First-principles data

Calculations on aluminum nitride (P42/mnm) (uniaxial strain ε = +1.5% along [110]) with PET-MAD-S 1.6 (machine-learned potential) yield a cell volume per atom of 10.9 A^3/atom. Measurements on unstrained AlN (P63mc) find a volume of 10.43 Å³/atom (diffraction).
With rSCAN, we obtain for SrLaPt2P2 (P-3m1) a cell volume per atom of 21.7 A^3/atom.
With LDA, we obtain for Al3B2P5 (Imm2) a cell volume per atom of 16.1 A^3/atom.
Calculations on BaMgPd2Cd2 (P-3m1) with r2SCAN-L yield a cell volume per atom of 24.5 A^3/atom.
Calculations on Li3GaI4 (I4/mmm) with r²SCAN yield a cell volume per atom of 29.8 A^3/atom.
With HSE06+D3(BJ), we obtain for gold difluoride (Cmce) (uniaxial strain ε = -2% along [001]) a cell volume per atom of 16.0 A^3/atom.
With r2SCAN-L, we obtain for In2NP (Pmc21) a cell volume per atom of 20.3 A^3/atom.
Calculations on Ti2PtAl3 (P3m1) with r2SCAN+SOC yield a cell volume per atom of 16.2 A^3/atom.
Calculations on YAg2In (Fm-3m) with GGA-PBEsol yield a cell volume per atom of 20.4 A^3/atom. Experiment gives it a volume of 20.66 Å³/atom (diffraction).
Calculations on MgSn2S2Se (I4/mmm) with SCAN yield a cell volume per atom of 23.7 A^3/atom.
With r²SCAN, we obtain for MoW2 (Cmme) a cell volume per atom of 15.8 A^3/atom.
With r²SCAN, we obtain for YNiC2 (Amm2) a cell volume per atom of 12.1 A^3/atom.